Simulation summary

rutile MnF2 in P42/mnm, no. 136 by PBEsol, harmonic, on the crystal relaxed again in that => frequency of the highest optical mode at Γ with LO–TO splitting 469 cm-1
chalcopyrite MgSiP2 by revTPSS => cell volume per atom 20.9 Å³/atom; vs observed: volume = 20.65 Å³/atom (diffraction)
rock-salt SmS in Fm-3m, 4f electrons in the valence by r2SCAN0 => Sm spin magnetic moment ms 5.89 μB
rhombohedral B4C by revPBE+D3 => calculated smallest valence-to-conduction band separation at the same k-point 1.54 eV; vs observed: band gap = 2.09 eV (boron carbide, exact stoichiometry not stated; later revised value)